PBEsol run on Mg3CdO4 in Pm-3m finished: average volume per atom = 10.6 A^3/atom
PBE+D3(BJ) run on WSTe in R3m, #160 finished: average volume per atom = 20.3 A^3/atom
PBEsol run on Cu2Ti3TeP6O24 in R3, #146, under biaxial strain of +3% in the (0001) plane finished: average volume per atom = 13.0 A^3/atom
GFN1-xTB (tight binding) run on WMoS3Se in P3m1, #156 (remark: doubtful: it relaxed to a cell whose proportions differ from the given one's by over 8%) finished: average volume per atom = 17.7 A^3/atom
SevenNet-l3i5 (machine-learned potential) run on hafnium germanate (HfGeO4) in P-4m2, #115, at a pressure of 3 GPa finished: average volume per atom = 10.6 A^3/atom; vs observed: HfGeO4 (I41/a) at ambient pressure: volume 10.34 Å³/atom (diffraction)
rev-vdW-DF2 run on TaReS4 in P-3m1, #164, at a pressure of 6 GPa finished: average volume per atom = 16.9 A^3/atom
rVV10 run on titanium(III) oxychloride (TiOCl) in Pmmn, #59, under biaxial strain of -1.5% in the (001) plane finished: average volume per atom = 16.2 A^3/atom; vs observed: unstrained TiOCl (Pmmn): volume 17.06 Å³/atom (diffraction)
PBE run on B2 NiMn in Pm-3m, #221, at a pressure of 8 GPa finished: average volume per atom = 11.9 A^3/atom; vs observed: NiMn (Pm-3m) at ambient pressure: volume 13.23 Å³/atom (diffraction)
r²SCAN+D3(BJ)-ATM run on W3S5Se in Cm, #8, under biaxial strain of +3% in the (001) plane finished: average volume per atom = 19.5 A^3/atom
r2SCAN run on KSnI2Br in Amm2, #38, at a pressure of 1.5 GPa finished: average volume per atom = 42.3 A^3/atom
PET-OMat-S (machine-learned potential) run on Cd3ZnTe2Se2 in Cmm2, #35, under biaxial strain of +0.5% in the (010) plane finished: average volume per atom = 31.5 A^3/atom
PBEsol run on Co2NiSi6 in I4/mmm, -1% biaxial strain in the (001) plane finished: average volume per atom = 12.5 A^3/atom
MACE-MPA-0 (machine-learned potential) run on Pb2TiRuO6 in Pmm2, #25, under biaxial strain of -1.6% in the (001) plane finished: average volume per atom = 12.7 A^3/atom
MS2 run on Mg2SiO4 in Fd-3m finished: average volume per atom = 9.3 A^3/atom; vs observed: volume 9.36 Å³/atom (diffraction)
PET-OMAD-S+D3(BJ) (machine-learned potential) run on GaInN2 in R-3m, #166 finished: average volume per atom = 10.8 A^3/atom
SevenNet-0 (machine-learned potential) run on TiMnCo in Imma, #74 finished: average volume per atom = 12.3 A^3/atom
r2SCAN run on TiCo in Pm-3m, #221 finished: average volume per atom = 13.3 A^3/atom
SevenNet-l3i5+D3(BJ) (machine-learned potential) run on NaAsSe2 in R-3m, #166 finished: average volume per atom = 22.7 A^3/atom; vs observed: NaAsSe2 (Pc): volume 25.47 Å³/atom (100 K, diffraction)
LDA run on Sn3SSeTe in P3m1, #156 finished: average volume per atom = 26.0 A^3/atom
WC run on lithium aluminum disulfide (LiAlS2) in P3m1, #156, under biaxial strain of +3% in the (0001) plane finished: average volume per atom = 20.3 A^3/atom
r2SCAN run on hafnium silicate (HfSiO4) in I-4m2, #119 finished: average volume per atom = 11.2 A^3/atom; vs observed: HfSiO4 (I41/amd): volume 10.73 Å³/atom (diffraction)
PBE+U run on RbCrSe2O8 in P-3m1 finished: average volume per atom = 17.8 A^3/atom
r2SCAN run on Co2Ni in P-3m1, #164 finished: average volume per atom = 10.6 A^3/atom
MACE-MPA-0 (machine-learned potential) run on ZrRuN2 in P4/mmm, #123 finished: average volume per atom = 11.1 A^3/atom
PBEsol run on Ti3MoCN3 in Amm2, -1% biaxial strain in the (001) plane finished: average volume per atom = 9.4 A^3/atom
PBE run on CuAu-type InGaP2 finished: average volume per atom = 23.7 A^3/atom
WC run on HfTi4NbC6 in P3m1, #156 finished: average volume per atom = 10.5 A^3/atom
PBE run on TaNbO5 in Pm, #6 finished: average volume per atom = 14.0 A^3/atom
r2SCAN run on InAlS3 in Cm, #8 finished: average volume per atom = 21.1 A^3/atom
PBEsol run on MgLa2Ni2 in P4/mbm, -1% biaxial strain in the (001) plane finished: average volume per atom = 21.5 A^3/atom
r2SCAN run on beta-nickel monoaluminide, under biaxial strain of +1.5% in the (001) plane finished: average volume per atom = 11.9 A^3/atom; vs observed: unstrained NiAl (Pm-3m): volume 11.96 Å³/atom (diffraction)
SevenNet-0 (machine-learned potential) run on TiVCrN3 in P3m1, #156 (remark: doubtful: it relaxed to a cell whose proportions differ from the given one's by over 8%) finished: average volume per atom = 9.0 A^3/atom